We ran the study of doping limits (r2SCAN+rVV10, against HSE06's band edges) on HgZn2Te2Se (space group Cmc21) and found that its n-type dopability limit below the conduction-band minimum (CBM) is 0.13 eV and its p-type doping limit relative to the valence band maximum is -0.41 eV.

We ran HSE06 hybrid DFT on NaSbTe2 (space group No. 166) and found that its calculated smallest direct gap is 1.45 eV. In the lab, NaSbTe2 (alloy, Fm-3m) shows a band gap of 0.47 eV.

When AgCuHgGeS4 (space group No. 82) (elements: metals) is calculated with r2SCAN meta-GGA, the formation energy of the most stable exchange antisite pair is 0.22 eV.

We ran DFT (PBEsol) on NaNiAsO4 (space group R-3) and found that its compression modulus is 77 GPa.

When MgZnS2 (space group No. 33) is calculated with r2SCAN, without spin-orbit coupling, over all directions, the CBM effective mass is 0.26 m₀.

When a (111) slab of full-Heusler LiIrGa2 is calculated with r2SCAN meta-GGA, the surface energy is 0.92 J/m^2.

When NiGeO3 (space group No. 148) is calculated with r2SCAN+U+rVV10, the atomic volume is 9.6 Å³/atom.

We ran r2SCAN meta-GGA on Sr24TaNb15O64 (space group No. 160) and found that its net magnetic moment μ is 0.00 Bohr magnetons per atom.

We ran r2SCAN meta-GGA on Zr35Ti36FeAl36 (space group No. 166) (remark: the magnetic order is undecided) and found that its maximum local magnetic moment is 3.03 μ_B, its μ_0M_s is 0.01 T and its absolute spin polarisation at the Fermi level is 0.00 %.

When Al2SbP (space group I-42d) is calculated with r2SCAN meta-GGA, the ion-clamped dielectric constant (r²SCAN) is 9.05.

We ran r2SCAN meta-GGA on SrAu2O4 (space group No. 88) and found that its electronic contribution to the dielectric constant is 5.84, its min. optical phonon freq. (Γ point) is 104 1/cm and its max. Gamma-point phonon frequency (incl. LO/TO splitting) is 674 1/cm.

We ran r2SCAN+U+rVV10, without spin-orbit coupling, over all directions on wolframite-type manganese molybdate and found that its CBM effective mass is 2.85 m₀.

When Sn3WO6 (space group No. 15) (carriers: electrons) is calculated with HSE06 hybrid DFT, the min[E_CB2(k) − E_CB1(k)] for k near the CBM (HSE06, up to 5 eV) is 0.04 eV.

We ran G0W0 from r2SCAN (with r2SCAN's spin-orbit coupling added) on CaInBr3 (space group No. 63) and found that its calculated direct bandgap Eg,dir (G0W0 with SOC) is 5.19 eV and its calculated energy of the minimum direct gap above Eg in G₀W₀ with SO coupling is 0.28 eV.

When La6BiO12 (space group No. 148) is calculated with r2SCAN meta-GGA, the E_f is -3.12 eV atom⁻¹.

When vanadyl arsenate (space group No. 14) is calculated with r2SCAN meta-GGA, the calculated band gap is 2.64 eV.

When Ge5F12 (space group P21/c) is calculated with HSE06 hybrid DFT, the calculated smallest direct gap is 5.89 eV and the calculated Eg^SOC is 5.83 eV.

We ran the RPA on formation and cohesion (on r2SCAN's orbitals) on HZO (space group No. 14) (remark: from hcp Zr) and found that its RPA formation energy is -3.68 eV atom⁻¹.

We ran r2SCAN meta-GGA on BaCuSeF (space group No. 129) and found that its calculated density is 6.07 g/cc, its E_compound − E_competing phases is -26 meV atom⁻¹ and its crystal binding energy relative to isolated atoms is 4.59 eV atom⁻¹.

We ran r2SCAN meta-GGA on V6FeGa (space group No. 200) and found that its E_f is -0.16 eV atom⁻¹.

When Nb3VSe6 (space group No. 182) is calculated with r2SCAN+rVV10 (remark: the magnetic order is undecided), the net magnetic moment μ is 0.20 Bohr magnetons per atom.

We ran r2SCAN+rVV10 on a (110) slab of USbAs (space group No. 129) and found that its surface energy is 1.02 J/m^2.

When a (103) slab of Tl2PbBi (space group No. 99) is calculated with DFT (PBEsol), the surface energy is 0.35 J/m^2.

When a (1-21) slab of NaLa8Ag7O16 (space group No. 2) is calculated with r2SCAN meta-GGA, the surface energy is 0.57 J/m^2.

We ran r2SCAN meta-GGA on the (001) surface of SrCaSi (space group Pnma) and found that its non-dissociative H2 adsorption energy with the r2SCAN functional is -0.08 eV.

When a (310) slab of B2 ruthenium aluminide is calculated with r2SCAN meta-GGA, the work function φ is 4.18 eV.

We ran r2SCAN meta-GGA on CoZn3 (space group No. 139) and found that its atomic volume is 12.4 Å³/atom.

We ran r2SCAN+rVV10 on AgMg2InS4 (space group No. 65) and found that its calculated band gap is 0.25 eV.

We ran r2SCAN meta-GGA on SmPdIn (space group P-62m) and found that its shear modulus G is 24 GPa and its Young's modulus E is 67 GPa.

We ran the study of doping limits (r2SCAN, against HSE06's band edges) on CaSn4Te5 (space group No. 166) and found that its p-type doping limit relative to the valence band maximum is -0.71 eV and its n-type dopability limit below the conduction-band minimum (CBM) is 0.71 eV.

We ran RPBE on a (110) slab of Sm11Mg9Ni4 (space group No. 65) (slab: large) and found that its ΔE_S (RPBE) is -2.96 eV.

When Sr3Co2O6 (space group R-3c) is calculated with r2SCAN meta-GGA, the calculated band gap is 0.38 eV.